{"compound": "SiSe", "space_group": "P-4m2", "method": "r2SCAN+rVV10", "atomic volume [Å3/atom]": 23.5}
{"compound": "YCuAlP", "space_group": "Pmmn", "method": "r2SCAN+rVV10", "atomic volume [Å3/atom]": 18.3}
{"compound": "Sc4Mg3Ag3", "space_group": "#129", "method": "r2SCAN", "atomic volume [Å3/atom]": 20.9}
{"compound": "Mn2Zn3Sb4", "space_group": "#164", "method": "r2SCAN+rVV10", "atomic volume [Å3/atom]": 21.9}
{"compound": "Sr3RuSb3", "space_group": "P-6m2", "method": "r2SCAN", "atomic volume [Å3/atom]": 32.2}
{"compound": "NiZnAsBr", "space_group": "#6", "method": "r2SCAN+rVV10", "atomic volume [Å3/atom]": 19.7}
{"compound": "ScNi3H", "space_group": "#221", "method": "r2SCAN", "atomic volume [Å3/atom]": 10.2}
{"compound": "Y2FeRuC2", "space_group": "#132", "method": "PBEsol", "atomic volume [Å3/atom]": 15.4}
{"compound": "Cu3Si3B2", "space_group": "#2", "method": "r2SCAN", "atomic volume [Å3/atom]": 13.1}
{"compound": "NdMn2GeSi", "space_group": "I4mm", "method": "r2SCAN", "atomic volume [Å3/atom]": 18.4}
{"compound": "In2CrO3", "space_group": "#2", "method": "r2SCAN+U", "atomic volume [Å3/atom]": 14.7}
{"compound": "HfP (hafnium phosphide)", "space_group": "#194", "method": "r2SCAN+rVV10", "atomic volume [Å3/atom]": 18.2}
{"compound": "BiMg2Se3F", "space_group": "#11", "method": "r2SCAN+rVV10", "atomic volume [Å3/atom]": 22.0}
{"compound": "Cu2SiO4", "space_group": "#148", "method": "r2SCAN+U", "atomic volume [Å3/atom]": 11.2}
{"compound": "3R-cuprous chromite", "method": "HSE06", "atomic volume [Å3/atom]": 10.9, "lab value": "volume = 10.91 Å³/atom (diffraction)"}
{"compound": "TiSn3Sb5", "space_group": "#218", "method": "PBEsol", "atomic volume [Å3/atom]": 26.8}
{"compound": "TiBe6", "space_group": "I4/mmm", "method": "r2SCAN", "atomic volume [Å3/atom]": 9.2}
{"compound": "LaAlZrO5", "space_group": "#5", "method": "r2SCAN", "atomic volume [Å3/atom]": 11.5}
{"compound": "Cs3LiGe4", "space_group": "Pnma", "method": "r2SCAN", "atomic volume [Å3/atom]": 35.7}
{"compound": "PdTiO2", "space_group": "Pmma", "method": "r2SCAN+U", "atomic volume [Å3/atom]": 12.4}
{"compound": "Y8Si", "space_group": "#164", "method": "r2SCAN", "atomic volume [Å3/atom]": 31.9}
{"compound": "NaNiF3 (sodium nickel fluoride)", "space_group": "#62", "method": "r2SCAN", "atomic volume [Å3/atom]": 11.2, "lab value": "volume = 11.42 Å³/atom (293 K, diffraction)"}
{"compound": "ZnGaAlO4", "space_group": "#156", "method": "r2SCAN", "atomic volume [Å3/atom]": 10.3}
{"compound": "TiMo3Sn2", "space_group": "#156", "method": "r2SCAN", "atomic volume [Å3/atom]": 21.6}
{"compound": "CaCdTe2", "space_group": "#113", "method": "r2SCAN", "atomic volume [Å3/atom]": 32.3}
{"compound": "TiIr2O6", "space_group": "#65", "method": "r2SCAN", "atomic volume [Å3/atom]": 10.6}
{"compound": "InAl2As3", "space_group": "I-42d", "method": "r2SCAN+rVV10", "atomic volume [Å3/atom]": 24.3}
{"compound": "FeAl3N4", "space_group": "P-42m", "method": "r2SCAN", "atomic volume [Å3/atom]": 10.6}
{"compound": "Sr2Mg3ZnP4", "space_group": "#12", "method": "LAK", "atomic volume [Å3/atom]": 22.8}
{"compound": "Sr3O2(SO4)", "space_group": "#68", "method": "r2SCAN+rVV10", "atomic volume [Å3/atom]": 14.7}
{"compound": "La2MoN3", "space_group": "#12", "method": "r2SCAN", "atomic volume [Å3/atom]": 15.6}
{"compound": "Au2AgGa", "space_group": "Pmma", "method": "PBEsol", "atomic volume [Å3/atom]": 17.0}